| Formula | Symmetry | System | Functional | Remark | Result | experimental value |
|---|---|---|---|---|---|---|
| MoTiLi2O6 | No. 123 | - | PBE | doubtful | density of states within about 0.2 eV of the Fermi energy 0.064 states/eV per atom | - |
| CuZn4As3 | P-6m2 | - | MS2 | - | density of states within about 0.2 eV of the Fermi energy 0.279 states/eV per atom | - |
| B2 MgLi | - | - | r2SCAN | - | density of states within about 0.2 eV of the Fermi energy 0.384 states/eV per atom; mean Fermi speed 9.639 10⁵ m/s | - |
| SnSc3C | No. 221 | - | WC | - | density of states within about 0.2 eV of the Fermi energy 0.487 states/eV per atom; Hill-averaged shear modulus GH 86.96 GPa; VRH Young's modulus 206.0 GPa; C11 240.9 GPa; C12 42.71 GPa; C44 79.69 GPa | - |
| AlB2-type TiB2 | P6/mmm | +2.25% shear strain between [0001] and [1-100] | PBEsol | - | density of states within about 0.2 eV of the Fermi energy 0.125 states/eV per atom; E(ε) − E(0) 3.622 meV atom⁻¹; shear stress component 6.149 GPa | - |
| MoHfO5 | No. 38 | - | PBEsol | doubtful | density of states within about 0.2 eV of the Fermi energy 0.170 states/eV per atom | - |
| SnSi4C | No. 156 | +1.6% (0001) biaxial strain | rev-vdW-DF2 | - | density of states within about 0.2 eV of the Fermi energy 0.161 states/eV per atom | - |
| Ge7C | No. 156 | -0.8% (0001) biaxial strain | PBE | doubtful: the k-mesh, or the interpolation on it, may be too coarse | density of states within about 0.2 eV of the Fermi energy 0.089 states/eV per atom | - |
| CoPt4Ni3 | P4mm | - | PBEsol | - | density of states within about 0.2 eV of the Fermi energy 1.308 states/eV per atom; spin polarization P close to the Fermi level -55.79 %; maximum spin magnetic moment on a single atom 1.957 Bohr magnetons | - |
| Ti3HfN2 | No. 38 | - | r²SCAN+rVV10 | - | density of states within about 0.2 eV of the Fermi energy 0.439 states/eV per atom | - |
| NiAs-type MoN | P63/mmc | - | r2SCAN | - | density of states within about 0.2 eV of the Fermi energy 0.443 states/eV per atom; mean Fermi speed 7.307 10⁵ m/s | - |
| In2Ni3Cu | No. 187 | - | PBE | - | density of states within about 0.2 eV of the Fermi energy 0.523 states/eV per atom | - |
| WRuO4 | Cmmm | at 8 GPa | WC | - | density of states within about 0.2 eV of the Fermi energy 0.428 states/eV per atom | - |
| Os3LuB2 | No. 191 | ε_biax = +1.6% in the (10-10) plane, all other strains zero | r²SCAN+SOC | - | density of states within about 0.2 eV of the Fermi energy 0.538 states/eV per atom | - |
| anti-NiAs-type niobium nitride | - | +1.6% (0001) biaxial strain | r2SCAN | - | density of states within about 0.2 eV of the Fermi energy 0.192 states/eV per atom; mean Fermi speed 4.665 10⁵ m/s; E(ε) − E(0) 12.74 meV atom⁻¹; mean in-plane stress (negative in compression) 11.58 GPa | - |
| AlRuBi2O6 | No. 148 | - | PBE | - | density of states within about 0.2 eV of the Fermi energy 0.434 states/eV per atom; spin polarization P close to the Fermi level -91.69 %; maximum spin magnetic moment on a single atom 0.563 Bohr magnetons | - |
| A15 Ta3Si | Pm-3n | - | r2SCAN | - | density of states within about 0.2 eV of the Fermi energy 1.031 states/eV per atom | - |
| HfCoF6 | No. 225 | - | LDA | doubtful: the run may have ended in a false, metastable or unconverged electronic or spin state | density of states within about 0.2 eV of the Fermi energy 0.908 states/eV per atom | - |
| NbZrPb2O6 | No. 123 | - | PBEsol | - | density of states within about 0.2 eV of the Fermi energy 0.323 states/eV per atom | - |
| L10 FeNi | - | under uniaxial strain of +1% in the [001] direction | PBEsol | - | density of states within about 0.2 eV of the Fermi energy 0.623 states/eV per atom; mean Fermi speed 4.504 10⁵ m/s; spin polarization P close to the Fermi level -32.72 %; maximum spin magnetic moment on a single atom 2.551 Bohr magnetons; E(ε) − E(0) 0.727 meV atom⁻¹; uniaxial stress (tension positive) 2.023 GPa | unstrained FeNi (alloy, Fm-3m): ordered moment 2.6 μB (for Fe, neutron diffuse scattering) |
| RuZrSi | No. 189 | +2% (11-20) biaxial strain | AM05 | - | density of states within about 0.2 eV of the Fermi energy 0.459 states/eV per atom | - |
| Cr2HfZrN4 | Cmmm | -1.5% biaxial strain in the (001) plane | SCAN | - | density of states within about 0.2 eV of the Fermi energy 0.324 states/eV per atom; spin polarization P close to the Fermi level 15.12 %; maximum spin magnetic moment on a single atom 2.797 Bohr magnetons | - |
| β-strontium disilicide | - | - | vdW-DF-cx | - | density of states within about 0.2 eV of the Fermi energy 0.278 states/eV per atom | - |
| In2Ga2Sr | No. 44 | lattice parameters set to SrGa2Al2 values | LDA | - | density of states within about 0.2 eV of the Fermi energy 0.206 states/eV per atom | - |